willemite-II trisilicon tetranitride, under biaxial strain of -1.5% in the (111) plane; HSE06@PBE; calculated band-gap energy 5.51 eV [measured: unstrained Si3N4 (amorphous): band gap 5.0 eV (298 K)]
cubic BaZrO3 [Pm-3m]; HSE06; calculated band-gap energy 4.67 eV [measured: band gap 5.0 eV (perovskite, powder, optical spectroscopy)]